crystal & space group & case & theory & remark & result & measured \\
\hline
PtPd$_2$Ag$_6$ & C2/m & Au at the Ag position (Au$_{\mathrm{Ag}}$) (next to 8 Ag, 1 Pd and 3 Pt), 16.7% Au doping & MS-B86bl & - & density of states within about 0.4 eV of the Fermi level 0.362 states/eV per atom & - \\
Cs$_2$Pd$_2$CoS$_4$ & Fmmm & neutral Co monovacancy (V$_{\mathrm{Co}}$), 36-atom supercell, elemental reference states & DFT-PBEsol & - & formation energy 1.84 eV & - \\
RbGeVCl$_6$ & P312 & (11-20) slab, d$_{slab}$ = 9.8 Å & DFT (LDA) & - & largest spin moment on one atom 2.171 μB & - \\
CuAu-type NiPt & - & - & hybrid DFT (HSE06) & - & density of states within about 0.4 eV of the Fermi level 0.344 states/eV per atom; spin polarisation near the Fermi level -36.73 %; largest spin moment on one atom 1.261 μB & Ni0.5Pt0.5 (alloy, Fm-3m): ordered moment = 0.28 μB (for Ni, magnetic diffuse neutron scattering) \\
RhCu$_8$ & I4/mmm & - & DFT (LDA) & doubtful: it includes the strain energy of another functional's geometry & formation energy 0.03 eV/atom & - \\
YTlSSe & P6$_3$mc & (11-20) slab, d$_{slab}$ = 10.1 Å & r²SCAN+SOC & doubtful: it includes the strain energy of another functional's geometry & surface energy 0.63 J/m2 & - \\
Sr$_2$NbSbO$_7$ & Cm & - & SOGGA11 & doubtful: it includes the strain energy of another functional's geometry & energy of mixing from Sr2Nb2O7 and Sr2Sb2O7 in the Cmc21 structure -15.34 meV/atom & - \\
Cs$_4$CrTe$_4$ & I-42m & (110) slab, d$_{slab}$ = 21.2 Å & DFT (r2SCAN) & - & mean distance to the nearest neighbour 3.120 Å; distance between the film's outermost nuclei 20.81 Å; shortest distance between two atoms 2.519 Å & - \\